[DFT-r2SCAN] Ba2Mn2BiAs3 (Imm2): volume per atom = 27.4 Å3/atom
[DFT-r2SCAN] Sc6IrTe2 (P-62m): volume per atom = 22.1 Å3/atom
[r2SCAN+U] double perovskite strontium copper tungstate: volume per atom = 12.4 Å3/atom; vs observed: volume = 12.40 Å³/atom (diffraction)
[r2SCAN+rVV10] EuIF (Pnma): volume per atom = 26.4 Å3/atom
[DFT-PBEsol] Nb7Si2O11 (P-3m1): volume per atom = 11.1 Å3/atom
[r2SCAN+U+rVV10] CdI2-type cobalt(II) bromide: volume per atom = 24.7 Å3/atom
[DFT-r2SCAN] Ru2As (Pnma): volume per atom = 13.9 Å3/atom
[r2SCAN+U] LiNiFe2F7 (P-1): volume per atom = 11.5 Å3/atom
[r2SCANh] Lu2BiO4Br (Amm2): volume per atom = 17.3 Å3/atom
[DFT-r2SCAN] Na8Cd3S7 (Cm): volume per atom = 24.2 Å3/atom
[HSE06+D3] FrAlHBr3 (P21/c): volume per atom = 31.6 Å3/atom
[DFT-r2SCAN] Rb3Cu3P2 (R-3m): volume per atom = 25.7 Å3/atom